Simulation summary

Q: What does MACE-MPA-0 (machine-learned potential) give for MgCdNF [P3m1] (pressure: 3 GPa) (remark: without LO-TO splitting)?
A: The top optical phonon is 549 cm-1.

Task: estimate the PBEsol result for Zr2SiGeO8 [I-4].
Answer: energy of formation -2.9 eV/atom

Q: What does MACE-MPA-0 (machine-learned potential) give for HfGeO4 [Cmmm] (+0.75% strain applied along the [010] axis)?
A: The energy relative to the unstrained cell is 0.789 meV/atom and the uniaxial stress, positive in tension is 2.998 GPa.

Task: estimate the LDA (VWN) result for Mg6SiSnGe [Imm2] (remark: doubtful: the gap is so narrow that the bands may be crossed or inverted).
Answer: computed smallest direct gap 0.168 eV

In experiments on KNbO3 (Amm2), a = 4.007 Å (perovskite, on the paper's own axes) and the density is 4.64 g/cm³ (298 K).
Task: estimate the PBE result for orthorhombic KNbO3.
Answer: lattice constant a 3.983 Å, lattice constant b 5.789 Å, lattice constant c 5.824 Å, density 4.451 g/cm³ and mean distance to the nearest neighbour 2.076 Å

Q: What does PET-OMAD-S (machine-learned potential) give for YAl2N3 [Immm] (on the lattice of YSc2N3) (remark: without LO-TO splitting)?
A: The top optical phonon is 509 cm-1.

Q: What does PBEsol give for SrFe2P4O14 [P-1] (spins ferromagnetic)?
A: The energy of formation is -2.2 eV/atom.

Q: What does PBEsol give for YScAlN3 [Imm2] (at 8 GPa) (remark: doubtful)?
A: The mean electron mass is 0.27 m_e.

Task: estimate the PET-OMat-S (machine-learned potential) result for MnCoPdNi [Pmmm] (-3% biaxial strain in the (100) plane, other dimensions held).
Answer: energy relative to the unstrained cell 21.59 meV/atom and mean in-plane stress, positive in tension -9.200 GPa

Task: estimate the PBE+U result for Ag2MnV3O10 [Pm].
Answer: computed gap between filled and empty bands at the mesh's k-points, which can be wider than the band gap (0 if under 0.1 eV) 0.00 eV

Measurements on GaAlO3 (alloy, R-3c) find a band gap of 6.45 eV (film, XPS energy-loss onset).
Task: estimate the PBEsol result for GaAlO3 [Cm] (+1.5% biaxial (001) strain at constant perpendicular cell length).
Answer: computed band gap 2.9 eV

Q: What does PBE give for K2Ge2CS [P3m1]?
A: The density of states within about 0.2 eV of the Fermi level is 0.711 states/eV per atom.

Task: estimate the PBE0@PBE result for SiCO4 [C2221] (pressure: 10 GPa).
Answer: computed band gap 9.6 eV

Q: What does HSE06 give for HfVTiO6 [P3m1] (pressure: 10 GPa)?
A: The net moment is 0.1 μB/atom.

Q: What does rev-vdW-DF2 give for Hg2SeTe [C2/m]?
A: The density of states within about 0.2 eV of the Fermi level is 0.460 states/eV per atom.

Q: What does PBE give for Ga7P4As3 [R3m]?
A: The energy of formation is -0.4 eV/atom.